Simulation summary

According to PBEsol with ACBN0's U's, bismuth telluroiodide (BiTeI) (P3m1) (r2SCAN+rVV10 optimized structure) has a calculated Eg of 1.31 eV. Measurements on it find an optical gap of 0.46 eV (light polarised E parallel to c, possibly direct transition).

According to r2SCANh, orthorhombic BeSiN2 (Pna21) has a ΔHf of -1.42 eV per atom.

At the r2SCAN0 level, La4FeSb2S10 (Pbcm) shows a calculated Eg of 3.11 eV. In experiments on La4FeSb2S10 (phase not stated), the optical gap is 1.0 eV.

At the HSEsol level, 2H-MoSe2 (P63/mmc) (remark: of the electrons alone, at long wavelengths) shows an optical index n of 3.45 and a birefringence of 1.39. In the lab, it shows a refractive index of 4.83 (2H, at 750 nm, Kramers-Kronig reflectivity) and a size of the birefringence of 1.44 (layered, uniaxial, at 1550 nm, optically negative, spectroscopic ellipsometry).

According to HISS, lanthanum copper oxyselenide (LaCuOSe) (P4/nmm) (at the r2SCAN geometry) has a calculated minimum vertical gap between the valence and conduction bands of 3.17 eV. Measurements on it find a band gap of 2.8 eV (powder, diffuse reflectance absorption edge).

At the optB86b-vdW level, orthorhombic silicon phosphide (Cmc21) shows an atomic volume of 20.6 Å3/atom. Measurements on it find a volume of 20.64 Å³/atom (293 K, diffraction).

At the RPBE level, cubic elpasolite Cs2KMnF6 shows a ΔHf of -2.64 eV per atom.

At the PBE level, RbAuI3 (C2/m) shows a length of lattice vector a of 13.524 Å, a b of 8.078 Å, a c lattice constant of 9.052 Å and a unit-cell angle β of 115.66 °. As measured, it has a = 13.447, b = 7.873, c = 8.767 Å (single crystal, 200 K, single-crystal X-ray diffraction, on the paper's own axes).

At the MS2 level, cubic double perovskite barium zinc tungstate shows a length of lattice vector a of 8.103 Å. As measured, it has a = 8.122 Å (experimental value quoted from Iwakura et al.).

According to r2SCAN with independent particles and HSE06's gap, corundum-type Mg4Ta2O9 (P-3c1) (at the r2SCAN geometry) has an ε∞ of 3.59.

At the HSE06 level, marcasite-type RuSb2 (Pnnm) shows a ΔHf of -0.44 eV per atom. Measurements on it find a formation enthalpy of -0.1741 eV/atom (powder, high-temperature direct synthesis calorimetry).

According to r2SCAN0, calcite-type GaBO3 (R-3c) has a calculated Eg of 7.82 eV.

At the LDA level, Na3Sn2ClF6 (R-3c) shows an atomic volume of 15.4 Å3/atom.

At the HSEsol level, hexagonal perovskite Ba5Nb4O15 shows an ε∞ of 4.45.

At the revTPSS level, inyoite (CaB3O3(OH)5·4H2O) shows a ΔHf of -1.45 eV per atom.

According to PBE, cubic Laves phase LuFe2 has a net magnetization of 1.01 μ_B/atom. Measurements on LuFe2 (Fd-3m) find a saturation moment per atom of 0.95 μB (lower end of the range 2.85-3.00 quoted from two earlier measurements).